DFT results

SnSi5Ge6 (C2, monoclinic), +2% (010) biaxial strain; GFN1-xTB (tight binding); computed smallest valence-to-conduction band gap at the same k-point 0.549 eV
KAs4O6I (P6/mmm, hexagonal); LDA; ΔE_f -1.40 eV atom⁻¹
MgCdZn4O6 (P2/m, monoclinic); PBEsol; ΔE_f -1.53 eV atom⁻¹
rhombohedral BaTiO3 (R3m); GW (G₀W₀@PBE); computed smallest valence-to-conduction band gap at the same k-point 4.265 eV; vs experiment: BaTiO3 (tetragonal, P4mm): smallest direct gap 3.13 eV (single crystal, 298 K, from k^2 extrapolation, optical absorption edge)
PtPdNi2 (I-4m2, tetragonal); PBE; D(E) averaged from about 0.2 eV below to about 0.2 eV above E_F 1.457 states/eV per atom; ⟨v_F⟩ 2.557 10⁵ m/s; spin polarization near E_F -65.28 %; max. atomic spin moment m_s 0.777 μB
Mo4S2SeTe5 (P3m1, trigonal), +1% uniaxial deformation along [11-20]; rev-vdW-DF2; unit-cell parameter a 3.414 Å; ρ 7.072 g/cc; average nearest-neighbor distance 2.599 Å; shortest Se–neighbor distance in the first coordination shell 2.550 Å; distance from Se to its farthest first-shell neighbor 2.557 Å; mean lateral strain ε_lat -0.234 %
anatase-type SnO2 (I41/amd, tetragonal); SCAN; cell volume per atom 13.6 Å^3/atom; vs experiment: SnO2 (P42/mnm): volume 11.91 Å³/atom (diffraction)
B2 CoAl; r²SCAN; D(E) averaged from about 0.2 eV below to about 0.2 eV above E_F 0.346 states/eV per atom; ⟨v_F⟩ 2.981 10⁵ m/s; Hill-averaged shear modulus G_H 134.4 GPa; polycrystalline Young's modulus (Hill) 329.5 GPa; elastic modulus C11 333.9 GPa; elastic modulus C12 132.9 GPa; vs experiment: Young's modulus 294 GPa (B2)